First-principles data

V2Pd3 in Cmcm, #63 / DFT (r2SCAN) / magnetization M: 0.00 μ_B/atom
(C12H14N2)Br2 in P-1, #2 / r2SCAN+rVV10 / n(C 2p) per atom summed over filled states: 2.7 / mean energy of the filled carbon 2p states measured from the valence band edge: -5.48 eV / n(H 1s) per atom summed over filled states: 0.7 / mean energy of the filled hydrogen 1s states measured from the valence band edge: -6.10 eV / n(N 2p) per atom summed over filled states: 2.5 / mean energy of the filled nitrogen 2p states measured from the valence band edge: -6.10 eV
Li2FeGaO4 in P2/m, #10 / r2SCAN+U / effective electron mass in the b direction: 0.78 m0
Y3Co3Cu in Cmcm / DFT (r2SCAN) / n(Y 4d) per atom summed over filled states: 2.2 / centre of gravity of the occupied Y 4d states with respect to the Fermi energy: -2.04 eV / n(Co 3d) per atom summed over filled states: 7.9 / centre of gravity of the occupied Co 3d states with respect to the Fermi energy: -2.11 eV / n(Cu 3d) per atom summed over filled states: 9.7 / centre of gravity of the occupied Cu 3d states with respect to the Fermi energy: -3.21 eV
GeO2 in Ama2 / r2SCAN shifted to the HSE06 gap / long-wavelength refractive index: 1.59 / ε_inf: 2.52 / refractive index at a wavelength of 589 nm: 1.60 / long-wavelength refractive-index anisotropy: 0.015 / Δn(589 nm): 0.016 / Abbe's number: 50; vs experiment: GeO2 (P42/mnm): electronic permittivity = 4.4 (along c); GeO2 (amorphous): refractive index = 1.607 (at 589 nm); GeO2 (hexagonal, P3121): size of the birefringence = 0.04
Nb2VS4 in C2/m / DFT (r2SCAN) / EFG Vzz (Nb): -3.26 ×10²¹ V/m² / η of the EFG at Nb: 0.28 / size of the Nb NMR quadrupolar coupling CQ: 25.3 MHz / highest NQR transition frequency for Nb: 4.18 MHz / EFG Vzz (V): -1.06 ×10²¹ V/m² / η of the EFG at V: 0.65
Na6GaF12 in R-3, #148 / DFT (r2SCAN) / magnetisation μ0M: 0.14 T
TlPbCu2F8 in I-4, #82 / hybrid DFT (HSE06) / largest magnitude of the magnetisation integrated over one Cu-centred atomic sphere: 0.69 μ_B / largest magnitude of the magnetisation integrated over one Tl-centred atomic sphere: 0.16 μ_B
LaPd2Au3 in Imm2 / DFT (r2SCAN) / interband imaginary permittivity ε″ at 0.5 eV: 22 / interband imaginary permittivity ε″ at 0.75 eV: 25 / interband imaginary permittivity ε″ at 1 eV: 26 / interband imaginary permittivity ε″ at 1.25 eV: 33 / interband imaginary permittivity ε″ at 1.5 eV: 35 / interband imaginary permittivity ε″ at 2 eV: 26
CaCu2 in Imma / DFT (r2SCAN) / interband imaginary permittivity ε″ at 3 eV: 7.7 / interband imaginary permittivity ε″ at 5 eV: 3.7
Y8GeP3Te3 in R-3m, #166 / r2SCAN+rVV10 / volume-normalised absorption cross-section of a small spherical particle in water over 400–700 nm: 12 μm²/μm³ / volume-normalised absorption cross-section of a small spherical particle in water over 700–1350 nm: 12 μm²/μm³
Ca6Zn5Ga in Cmmm / DFT (r2SCAN) / bare conduction-electron plasma energy Ep: 4.95 eV / smallest principal value of unscreened ħω_p: 4.83 eV / lowest-energy plasmon: 11.65 eV / plasmonic figure of merit −ε′/ε″ at 633 nm: 0.34 / solar absorptance of an opaque sample: 30 % / visible light transmittance of a 10 nm film: 36 %
Ba2MgB6O12 in R-3, #148 / hybrid DFT (HSE06) / computed energy band gap: 7.19 eV; vs experiment: optical gap = 6.97 eV (single crystal, UV transmission cut-off)
CsNaHgSe in P4/nmm / r2SCAN+rVV10 / conduction-band density-of-states effective mass: 0.62 m0 / NC (300 K): 1.2e+19 per cm³ / energy separation to the next conduction band: 0.00 eV / hole effective mass mp*: 2.0 m0 / valence-band density-of-states effective mass: 4.5 m0 / effective density of states for holes at T = 300 K: 2.4e+20 per cm³
V2Se3 in P2_1/m, #11 / DFT (r2SCAN) / DOS at EF: 0.036 per eV per atom
Hf2As in Pnnm, #58 / DFT (r2SCAN) / DOS(EF) (with SOC): 0.52 per eV per atom